DFT results

Al$_4$Zr$_2$C$_5$ in R$\bar{3}$m, rhombohedral, neutral Al-on-Zr antisite defect, 44-atom cell | DFT-PBEsol | density of electronic states g(E) within roughly 0.4 eV on either side of the Fermi level: 0.158 states/eV per atom
Ge$_3$C in P$\bar{4}$m2, tetragonal | DFT-PBE | density of electronic states g(E) within roughly 0.4 eV on either side of the Fermi level: 0.134 states/eV per atom
NaLaGa8 in C2/m | PET-OMAD-S (machine-learned potential) | compression modulus: 54 GPa
copper(111) surface, 8.2 Å film | DFT-PBEsol | WF: 4.9 eV [experiment: work function = 4.76 eV ((111) face, photoelectric)]
InScAl$_2$O$_6$(010) surface in P2$_1$/c, monoclinic, 5.1 Å film | PBE0 | calculated E$_g$ (direct): 4.508 eV
HfWO$_4$(100) surface in P$\bar{1}$, triclinic, 5.0 Å film | DFT-PBE | average nearest-neighbor distance: 1.990 Å | z$_{max}$ − z$_{min}$ of the slab's atomic positions: 4.274 Å | smallest interatomic separation: 1.942 Å
Al2GeSiO7 in Cm, (010) surface, 11.8 Å film | PBE0@PBE | E$_{vac}$ − E$_{VBM}$: 8.8 eV
Co$_3$Ge$_2$ in P$\bar{6}$m2, hexagonal | r2SCAN+rVV10 | density of electronic states g(E) within roughly 0.2 eV on either side of the Fermi level: 0.871 states/eV per atom | degree of spin polarisation around E$_F$: -55.00 % | largest atomic spin magnetic moment: 1.396 μ_B
gallium mononitride, neutral N vacancy defect, 36-atom cell, Ga-rich | DFT-PBE | formation energy E$_f$: 2.6 eV
Ge$_3$SiO$_8$ in P2/m, monoclinic, N incorporated on the O sublattice (site 3 of 4), 12.5% N | DFT-PBE | unit-cell parameter a: 4.447 Å | b: 2.872 Å | unit cell dimension c: 8.915 Å | mean dopant-site bond length (CN = 3): 1.897 Å | atomic volume change ΔΩ/Ω$_0$: 1.833 %
WSeS in C2/m, Br substituting for S (site 1 of 2), 1 in 8 | PET-OMat-S+D3(BJ) (machine-learned potential) | energy of substitution: 1.4 eV
ferroelectric orthorhombic zirconium(IV) oxide | DFT-PBEsol | formation energy: -3.5 eV/atom [experiment: ZrO2 (monoclinic, P21/c): formation enthalpy = -1100.6 kJ/mol (298 K)]
In$_4$Ga$_4$AsP$_7$ in Pm, monoclinic | DFT (LDA) | hole effective mass (harmonic mean over directions): 0.131 m₀
Au$_2$Al, thin (110)-oriented layer, about 9 Å thick, with Be for the outermost Al | DFT (LDA) | average nearest-neighbor distance: 2.511 Å | thickness between the outermost atoms: 6.802 Å | nearest-neighbour distance from a substitution site to the rest of the slab: 2.427 Å
CrSi in P213, (001) surface, 4.5 Å film | DFT (LDA) (remark: doubtful) | specific surface energy: 2.1 J m-2
ZnAl$_3$C$_3$(11$\bar{2}$0) surface in R3m, rhombohedral, 5.1 Å film | DFT-r2SCAN (remark: doubtful: it includes the strain energy of another functional's geometry) | specific surface energy: 1.9 J m-2
Ga$_4$AlAs$_5$ in Cm, monoclinic, neutral Ga vacancy defect (site 1 of 4), 30-atom cell, from the pure elements | DFT (LDA) | formation energy E$_f$: 3.5 eV
MnIn$_2$O$_4$ in Fd$\bar{3}$m, cubic | SevenNet-0 (machine-learned potential) (remark: not the ground state) | volume per atom: 14 A^3/atom
ScGaO$_3$ in R3c, rhombohedral | DFT-PBEsol | formation energy: -2.8 eV/atom
WMoSe$_3$Te in C2/m, monoclinic, atomically thin sheet, 2 layers | vdW-DF2 | E$_{vac}$ − E$_{VBM}$: 4.7 eV
TaNbAsP(100) surface in Imm2, orthorhombic, 5.0 Å film | DFT-PBEsol | average nearest-neighbor distance: 2.475 Å | z$_{max}$ − z$_{min}$ of the slab's atomic positions: 3.694 Å | smallest interatomic separation: 2.363 Å
Li2CaSi in P4/mmm, (110) surface, 7.5 Å film | DFT-PBE | WF: 3.1 eV
CuAl2SiN4 in P-6m2, Ag substituting for Cu, 1 in 4 | DFT-PBEsol | unit-cell parameter a: 3.193 Å | unit cell dimension c: 9.151 Å | mean dopant-site bond length (CN = 3): 2.004 Å | atomic volume change ΔΩ/Ω$_0$: 2.156 %
SrSnSe2 in R-3m | PET-MAD-S 1.6 (machine-learned potential) | formation energy: -1.4 eV/atom
L12 TiPt$_3$(111) surface, 13.5 Å film | DFT-PBE | WF: 5.2 eV [experiment: work function = 5.02 eV (single crystal, (111) face, ultraviolet photoelectron spectroscopy)]
FePdSi2 in P21, (001) surface, 14.0 Å film | DFT-r2SCAN (remark: doubtful: it includes the strain energy of another functional's geometry) | specific surface energy: 1.7 J m-2
LiCuClBr(11$\bar{2}$0) surface in P3m1, trigonal, 9.7 Å film | DFT-PBEsol | CBM depth below vacuum: 3.1 eV
GaAl$_7$As$_4$Sb$_4$ in Cm, monoclinic | DFT-PBEsol | calculated largest E$_g$ near the Fermi energy: 0.450 eV | calculated HOMO-LUMO gap: 0.450 eV
GaAl2P2As in Imm2, (010) surface, 11.8 Å film | DFT-PBE | specific surface energy: 0.9 J m-2
CoCuAl in I4mm, tetragonal | DFT-PBE (remark: without LO-TO splitting) | highest phonon wavenumber at q = 0 (without LO–TO splitting): 313 1/cm
Ba3TaTi2O9 in Cmmm, neutral Ba vacancy (site 1 of 2), 30-atom cell, from the pure elements | DFT-PBE (remark: doubtful: it includes the strain energy of another functional's geometry) | formation energy E$_f$: 3.4 eV
SnBiSbTe$_4$ in R3m, rhombohedral | DFT-PBE (remark: doubtful: the gap is so narrow that the bands may be inverted) | hole effective mass (harmonic mean over directions): 0.063 m₀